First-principles data

PBE run on magnesium phosphide (Mg3P2) (P-3m1) finished: elastic Debye temperature = 435.6 K
PBE0@PBE run on defect chalcopyrite HgGa2Se4 (I-4), +1% biaxial strain in the (001) plane finished: calculated smallest direct gap = 2.421 eV; vs experimental value: unstrained HgGa2Se4 (thiogallate, I-4): smallest direct gap 1.95 eV (300 K, optical)
RPBE run on Cl1 I2 Pb1 Tl1 (P4/mmm), under 4.5 GPa pressure finished: volume = 40.1 Å³/atom
r2SCAN run on barium hexafluorotitanate (BaTiF6) (P2/m) finished: energy of formation = -3.48 eV/atom
PET-OMat-S (machine-learned potential) run on lithium chloride (LiCl) (P6_3mc) finished: volume = 20.9 Å³/atom; vs experimental value: LiCl (Fm-3m): volume 17.00 Å³/atom (diffraction)
PET-OMat-S (machine-learned potential) run on B1 lead(II) telluride, +1% equibiaxial strain in (001) finished: energy relative to the unstrained cell = 2.145 meV/atom, mean in-plane stress, positive in tension = 0.945 GPa
GFN1-xTB (tight binding) run on GeSi2 (C2/m), +1.2% uniaxial strain along [100] finished: volume = 22.9 Å³/atom
MACE-MPA-0 (machine-learned potential) run on tin(IV) sulfide (SnS2), 2D slab, both in-plane lattice constants changed by +4% finished: energy relative to the unstrained cell = 33.51 meV/atom, mean in-plane stress, positive in tension = 3.027 N/m
PET-OMat-S+D3(BJ) (machine-learned potential) run on Hg1 I4 Pb1 (P3m1) finished: energy of formation = -0.73 eV/atom
MACE-MPA-0 (machine-learned potential) run on As1 Ca1 Fe2 P1 (I4mm), [100] axis strained uniaxially by -3% finished: volume = 15.2 Å³/atom
PBEsol+SOC run on Ca1 Cd1 O4 Zn2 (Amm2), +3% equibiaxial strain in (010) finished: hole mass (harmonic mean over directions) = 0.517 m_e
r2SCAN run on forsterite (magnesium orthosilicate) (Pnma), [100] axis strained uniaxially by +1.6% finished: lattice constant a = 10.32 Å, lattice constant b = 5.938 Å, lattice constant c = 4.736 Å, density = 3.219 g/cm³, mean distance to the nearest neighbour = 1.757 Å, shortest distance from Si to its first shell of neighbours = 1.617 Å; vs experimental value: Mg2SiO4 (Pnma): a = 10.19, b = 5.978, c = 4.753 Å (diffraction, on the paper's own axes); unstrained Mg2SiO4 (forsterite, Pnma): density 3.2 g/cm³